DFT results

* LaSn (Pnma): PBE formation enthalpy -0.8 eV atom⁻¹
* LiIrF₆ (R-3, #148): r2SCAN formation enthalpy -2.1 eV atom⁻¹
* NaTl₂MoF₆ (Fm-3m, #225): r2SCANh formation enthalpy -2.5 eV atom⁻¹
* Pb3Bi2Si3O12 (P63/m): r2SCAN formation enthalpy -2.1 eV atom⁻¹
* CaEu₂H₆ (P-62m, #189): r2SCAN+rVV10 formation enthalpy -0.7 eV atom⁻¹
* Cu₂VO₃(PO₄) (Cm, #8): PBEsol formation enthalpy -1.7 eV atom⁻¹
* Hf₃Co₈Ni₁₂B₆ (Fm-3m, #225): r2SCAN formation enthalpy -0.3 eV atom⁻¹
* Bi2Sn5Te6Se2 (P-3m1): r2SCAN+rVV10 formation enthalpy -0.3 eV atom⁻¹
* LaFe2Co2 (I4/mmm): PBE formation enthalpy 0.0 eV atom⁻¹
* Sr₆NiZn₃ (Immm, #71): r2SCAN formation enthalpy -0.1 eV atom⁻¹
* SbO(PO₄) (C2/c, #15): PBE formation enthalpy -1.7 eV atom⁻¹
* Cs₂Mo₃O₁₀ (C2/c, #15): HSE06 formation enthalpy -2.1 eV atom⁻¹ [observed: formation enthalpy -3075 kJ/mol (monoclinic, powder, 298.15 K, solution calorimetry)]
* Sr₃Ga₂O₅(OH)₂ (C2/m, #12), spin-unpolarized: r2SCAN+rVV10 formation enthalpy -2.4 eV atom⁻¹
* La4Sn9Ge (Amm2): r2SCAN formation enthalpy -0.6 eV atom⁻¹
* KCdSb (P4/nmm, #129): PBE formation enthalpy -0.4 eV atom⁻¹
* Ge₂TeS (Pc, #7): PBE formation enthalpy -0.1 eV atom⁻¹
* Cs₂AgCuBr₆ (Cmmm, #65): HSEsol formation enthalpy -1.0 eV atom⁻¹
* ZrGa3Al (P4/mmm): PBE formation enthalpy -0.4 eV atom⁻¹
* LiTaMoO₆ (P-42₁m, #113): r2SCAN formation enthalpy -2.6 eV atom⁻¹
* LiAsF₆ (R-3, #148): r2SCAN+rVV10 formation enthalpy -2.6 eV atom⁻¹
* CsBa₃SnCl₃ (Pm-3m, #221): HSEsol formation enthalpy -1.8 eV atom⁻¹
* cubic CsPbF₃: PBE0 formation enthalpy -2.6 eV atom⁻¹
* LaTe₃ (Pm-3m, #221): PBE formation enthalpy -0.7 eV atom⁻¹
* LiH2(BH4) (I41md): HSE06 formation enthalpy -0.2 eV atom⁻¹
* BaCo₂O₄ (Ima2, #46): PBE+U formation enthalpy -1.7 eV atom⁻¹
* Nd₄Ni₅Ga₃ (Pm, #6): PBE formation enthalpy -0.5 eV atom⁻¹
* MnI₂ (Pna2₁, #33): r2SCAN+U+rVV10 formation enthalpy -0.8 eV atom⁻¹ [observed: MnI2 (P-3m1): formation enthalpy -242.7 kJ/mol (298 K)]
* KNa2CrF6 (Fm-3m): r2SCAN+U formation enthalpy -2.9 eV atom⁻¹
* Mn₂FeBr₃Cl₃ (Pmn2₁, #31): r2SCAN+U formation enthalpy -1.3 eV atom⁻¹
* NaTaO₂(TeO₃) (C2/m, #12): r2SCAN formation enthalpy -2.1 eV atom⁻¹
* NaAgMoO₄ (C2/c, #15): r2SCAN formation enthalpy -1.8 eV atom⁻¹
* HfMnCo₂H (Immm, #71): r2SCAN formation enthalpy -0.3 eV atom⁻¹